{"formula": "LiCuAl2", "sg": "Fm-3m", "xc": "DFT-LDA", "volume [Å3/atom]": 13.0}
{"formula": "NbW7", "sg": "Im-3m, No. 229", "xc": "GFN1-xTB (tight binding)", "volume [Å3/atom]": 16.7}
{"formula": "MgCu6Zn", "sg": "P4/mmm, No. 123", "case": "-1.6% biaxial strain in the (110) plane", "xc": "GGA-PBEsol", "volume [Å3/atom]": 12.1}
{"formula": "TaCrC2", "sg": "P4/mmm, No. 123", "xc": "r²SCAN", "volume [Å3/atom]": 10.4}
{"formula": "Ag4In2SnSb", "sg": "Pmm2, No. 25", "case": "at 6 GPa", "xc": "MACE-MPA-0 (machine-learned potential)", "volume [Å3/atom]": 20.5}
{"formula": "realgar (AsS)", "measured": "volume = 24.97 Å³/atom (293 K, diffraction)", "xc": "rev-vdW-DF2", "volume [Å3/atom]": 24.4}
{"formula": "InGa5P6", "sg": "P3m1", "xc": "GGA-PBEsol", "volume [Å3/atom]": 20.9}
{"formula": "GaB5N4P2", "sg": "Cm, No. 8", "case": "at 0.5 GPa", "xc": "PBE+D3(BJ)", "volume [Å3/atom]": 12.1}
{"formula": "HfTiO4", "sg": "I-4m2", "xc": "GGA-PBEsol", "volume [Å3/atom]": 12.6}
{"formula": "Zr3Ge3N8", "sg": "R-3m", "xc": "GGA-PBE", "volume [Å3/atom]": 12.1}
{"formula": "PbHg3Se2Te2", "sg": "Cm", "xc": "MACE-MPA-0 (machine-learned potential)", "volume [Å3/atom]": 36.7}
{"formula": "cubic AlN", "sg": "F-43m, No. 216", "case": "+1.6% uniaxial strain along [111]", "measured": "unstrained AlN (P63mc): volume = 10.43 Å³/atom (diffraction)", "xc": "PW91", "volume [Å3/atom]": 10.8}
{"formula": "HfTaNb2N4", "sg": "P3m1", "case": "P3m1 order with 20% unlike pairs", "xc": "PET-OMat-S (machine-learned potential)", "volume [Å3/atom]": 11.0}
{"formula": "CaVCl5", "sg": "C2/c", "xc": "PET-OMat-S (machine-learned potential)", "volume [Å3/atom]": 26.6}
{"formula": "HfZr3Se8", "sg": "C2/m", "case": "-1.2% uniaxial strain along [100]", "xc": "PET-OMat-S (machine-learned potential)", "volume [Å3/atom]": 26.2}
{"formula": "L10 CoPt", "measured": "volume = 13.34 Å³/atom (diffraction)", "xc": "MACE-MPA-0 (machine-learned potential)", "volume [Å3/atom]": 13.5}
{"formula": "α-GeTe", "sg": "R3m", "measured": "GeTe (Fm-3m): volume = 27.16 Å³/atom (diffraction)", "xc": "r2SCAN+rVV10", "volume [Å3/atom]": 27.1}
{"formula": "InGa4N5", "sg": "R3m, No. 160", "xc": "PET-OMat-S (machine-learned potential)", "volume [Å3/atom]": 12.6}
{"formula": "Ga2TeSe", "sg": "Fmmm", "xc": "GGA-PBE", "volume [Å3/atom]": 26.6}
{"formula": "Al", "sg": "Fm-3m", "case": "+1% uniaxial strain along [111]", "measured": "unstrained Al (Fm-3m): volume = 16.41 Å³/atom (diffraction)", "xc": "GGA-PBE", "volume [Å3/atom]": 16.5}
{"formula": "Ta2NbMoP4", "sg": "P3m1, No. 156", "case": "+4.5% biaxial strain in the (0001) plane", "xc": "AM05", "volume [Å3/atom]": 15.9}
{"formula": "Ru2Ir3Si10", "sg": "I4/mmm, No. 139", "xc": "GGA-PBE", "volume [Å3/atom]": 15.5}
{"formula": "Cd4S3Se", "sg": "P3m1, No. 156", "xc": "Stillinger-Weber (force field)", "volume [Å3/atom]": 25.5}
{"formula": "NbW2Si6", "sg": "C222", "xc": "r²SCAN", "volume [Å3/atom]": 13.7}
{"formula": "Hg3Cd3STe5", "sg": "Pmmm, No. 47", "xc": "SevenNet-l3i5 (machine-learned potential)", "volume [Å3/atom]": 27.9}
{"formula": "phoenicochroite (CrPb2O5)", "measured": "volume = 16.27 Å³/atom (293 K, diffraction)", "xc": "r²SCAN", "volume [Å3/atom]": 16.2}
{"formula": "MgO", "sg": "P42/mnm, No. 136", "measured": "MgO (Fm-3m): volume = 9.44 Å³/atom (diffraction)", "xc": "rigid-ion Morse (force field)", "volume [Å3/atom]": 12.6}
{"formula": "TiMoCo4", "sg": "F-43m", "case": "+0.5% uniaxial strain along [111]", "xc": "MACE-MPA-0 (machine-learned potential)", "volume [Å3/atom]": 12.3}
{"formula": "Ti3MoSi4", "sg": "Pmmm, No. 47", "case": "-2.25% biaxial strain in the (010) plane", "xc": "PET-OMat-S (machine-learned potential)", "volume [Å3/atom]": 14.3}
{"formula": "SnGeSiN4", "sg": "Pm", "xc": "MACE-MPA-0 (machine-learned potential)", "volume [Å3/atom]": 13.3}
{"formula": "Mg2TiGeO6", "sg": "R3", "case": "at 15 GPa", "xc": "rigid-ion Morse (force field)", "volume [Å3/atom]": 9.5}
{"formula": "wurtzite AlSb", "sg": "P63mc, No. 186", "measured": "AlSb (F-43m): volume = 28.86 Å³/atom (diffraction)", "xc": "MACE-MPA-0+D3(BJ) (machine-learned potential)", "volume [Å3/atom]": 28.9}